DFT results

1. RbMg3CdP3 (space group Pmm2): PET-OMat-S (machine-learned potential) lowest zone-center optical phonon frequency (negative if imaginary) 35.86 cm-1
2. SnBrI (space group Pnma, orthorhombic): r2SCAN+rVV10 effective mass of electrons 0.44 m0
3. SrIn (space group Cmcm): r2SCAN mass density 4.774 g cm⁻³, avg. NN distance r_NN 3.286 Å, lattice parameter along the a axis 4.381 Å, lattice parameter b 12.83 Å, cell length c 5.009 Å, shortest distance between indium and a neighbouring atom 3.112 Å
4. Cu2InBSe4 (space group Fmm2, orthorhombic): HSE06 energy at which optical absorption first reaches 10 per micrometre 2.090 eV, optical reflectivity at a wavelength of 589 nm 27.52 %, refractive index at 589 nm 3.125, extinction coefficient at 589 nm 0.478, refractive index at 193 nm 2.139, extinction coefficient at 193 nm 1.742
5. SnO2 (space group I4/m, tetragonal), +1.12% shear strain between [100] and [001]: r2SCAN strain energy E_s 0.390 meV per atom, stress in shear 0.716 GPa
6. InAl2As3 (space group Imm2, orthorhombic), +1% uniaxial strain along [001]: GFN1-xTB (tight binding) cell volume per atom 22.9 A^3/atom
7. ScAgZn4 (space group P6_3mc, hexagonal): HISS cell volume per atom 16.2 A^3/atom
8. Mo2Al3 (space group I4/mmm, tetragonal), -2.4% biaxial strain in the (001) plane: OFR2 density of states within about 0.2 eV of the Fermi energy 0.592 states/eV per atom, average in-plane stress (tensile positive) -5.133 GPa
9. Sc3FeO6 (space group Cmc2_1, orthorhombic), spins alternating (001) planes: Hartree-Fock net magnetic moment μ 0.00 μB/atom
10. Cu3Sn2Sb (space group P4/mmm, tetragonal): PET-OMAD-S (machine-learned potential) (remark: without LO-TO splitting) maximum zone-center phonon frequency (no LO-TO splitting) 121 cm-1
11. cubic K2SiF6 (space group Fm-3m, cubic): PBEsol (remark: without LO-TO splitting) maximum zone-center phonon frequency (no LO-TO splitting) 724 cm-1; vs expt.: highest zone-centre phonon = 740 cm⁻¹ (powder, infrared absorption in Nujol mull)
12. SrCu2GeO4 (space group P3_221, trigonal): PBEsol hole effective mass m_h* harmonically averaged over directions 0.923 m0, median energy of optical transitions 5.431 eV